Simulation summary

compound  symmetry  case  method  cell volume per atom [Å^3/atom]  experiment
ordered AlTe<sub>0.25</sub>Se<sub>0.5</sub>S<sub>0.25</sub>  R3m  -  PBE+D3(BJ)  25.1  -
cubic perovskite BaRuO3  Pm-3m  -  GGA-PBEsol  12.5  BaRuO3 (R-3m): volume 13.78 Å³/atom (diffraction)
SrLa2SnO6  P21/c  at 3 GPa  SevenNet-0 (machine-learned potential)  15.5  -
MgNiO2  R-3m  -  rigid-ion Morse (force field)  9.4  -
double perovskite strontium copper tungstate  -  uniaxial strain ∥ [100]: -3%  GGA-PBE  12.8  unstrained Sr2CuWO6 (I4/m): volume 12.40 Å³/atom (diffraction)
hafnium silicate (HfSiO<sub>4</sub>)  Cmmm  at p = 6 GPa  r²SCAN  9.9  HfSiO4 (I41/amd) at ambient pressure: volume 10.73 Å³/atom (diffraction)
LiF  Fm-3m  -0.5% uniaxial strain along [001]  GGA-PBEsol  8.0  unstrained LiF (Fm-3m): volume 8.17 Å³/atom (diffraction)
Pb<sub>3</sub>C<sub>2</sub>Ge  Cmc2<sub>1</sub>  at p = 2 GPa  GGA-PBEsol  21.2  -
PtNi<sub>5</sub>  P2/m  uniaxial strain ∥ [010]: +1.5%  MACE-MPA-0 (machine-learned potential)  11.9  -
silver chromium disulfide (AgCrS<sub>2</sub>)  R3m  uniaxial strain ∥ [0001]: -1%  r²SCAN  18.2  unstrained AgCrS2 (R3m): volume 18.11 Å³/atom (diffraction)
ordered Si<sub>0.75</sub>Sn<sub>0.25</sub>  P-4m2  +0.8% equibiaxial strain in (001)  MACE-MPA-0 (machine-learned potential)  24.1  -
K5NiP2  P63/mmc  -  GGA-PBE  31.8  -
IrAl4  C2/m  at 10 GPa  LDA  13.7  -
TaAl<sub>5</sub>  P6<sub>3</sub>22  -  r²SCAN  15.9  -
neodymium iron cobalt germanide (NdFe4Co2Ge6)  Cmcm  -  GGA-PBE  14.2  -
WMo<sub>2</sub>S<sub>6</sub>  Cm  -  MACE-MPA-0+D3(BJ) (machine-learned potential)  17.6  -